* MgPd3TlSb (space group P3m1): r2SCAN+rVV10 total magnetic moment per atom 0.00 μ_B/atom
* Al17 C18 Ir1 Zr36 (space group P-6m2): DFT (r2SCAN) atomic volume 17.3 Å3/atom
* Cs2 H6 Na1 Y1 (space group Fm-3m): DFT (r2SCAN) atomic volume 19.8 Å3/atom
* Cu1 Ge1 Li2 S4 (space group I-42m): DFT (r2SCAN) bulk modulus B0 47 GPa
* Ag4 Al2 Be1 O12 Si3 (space group P-42c): G0W0 with the Bethe-Salpeter equation (from r2SCAN) computed optical bandgap at the G0W0/BSE level 3.75 eV, lowest direct exciton energy (G0W0+BSE) 3.75 eV, computed binding energy of the exciton associated with the optical gap 1.18 eV
* Ba7 Nb4 O24 Rb1 Sc4 (space group Cm): DFT (r2SCAN) D_calc 5.86 g/cm^3, E_compound − E_competing phases 34 meV atom⁻¹, E_coh 6.41 eV/atom
* S2 Sr3 Te1 (space group Immm): r2SCAN+rVV10 atomic volume 30.5 Å3/atom
* Zr3Tl2B4 (space group C2/m): DFT (r2SCAN) total magnetic moment per atom 0.00 μ_B/atom
* wolframite-type ScNbO4 (space group P2/c): r2SCAN+rVV10 total magnetic moment per atom 0.00 μ_B/atom
* TaOsAlGe (space group P4/nmm): DFT (r2SCAN) total magnetic moment per atom 0.00 μ_B/atom
* Ga3 Pt1 Te1 (space group R-3m): r2SCAN+D4 G-modulus 23 GPa, modulus of elasticity 59 GPa
* Au4 Hf1 Sc1 (space group Cmmm), slab: large: DFT (r2SCAN) ΔE_F* (r2SCAN) -2.30 eV
* Ge1 P3 Sc4 (space group Pm-3m): DFT (r2SCAN) bulk modulus B0 96 GPa
* SrO (space group Pm-3m): r2SCAN+rVV10 bulk modulus B0 106 GPa [experiment: SrO (Fm-3m): bulk modulus 89 GPa]
* ZnPt3O6 (space group Cmmm): hybrid DFT (HSE06) computed band-gap energy 1.23 eV
* Hf1 P1 Se1 (space group P4/nmm): DFT (r2SCAN) bulk modulus B0 40 GPa
* Ni4 P2 Sm1 (space group Pnnm): DFT (LDA) atomic volume 12.6 Å3/atom [experiment: volume 13.60 Å³/atom (diffraction)]
* As1 Hf5 Sb3 (space group P63/mcm), (10-12)-oriented surface: DFT (r2SCAN) E_surf 1.05 J/m²
* Al6 F19 (space group P1), (01-1)-oriented surface: DFT (r2SCAN) (remark: perhaps lowered by a distortion) E_surf 0.92 J/m²
* Cr2 F8 Sn1 (space group P-1), compare: mixture: DFT-PBEsol V_PBEsol 14.14 Å3/atom, PBEsol formation energy -2.504 eV/atom, highest PBEsol on-site magnetic moment 2.29 μ_B
* As2 Ca1 Cd2 Se2 Sr2 (space group R-3m): r2SCAN+rVV10 bulk modulus B0 52 GPa
* Ca4 Hf1 N4 (space group Cmcm): DFT (r2SCAN) atomic volume 17.0 Å3/atom
* Rh2 Sn1 Zr1 (space group I4/mmm), (213)-oriented surface: DFT (r2SCAN) workfunction 3.66 eV
* Hf12 N13 (space group P-1), (10-3)-oriented surface: DFT (r2SCAN) workfunction 2.12 eV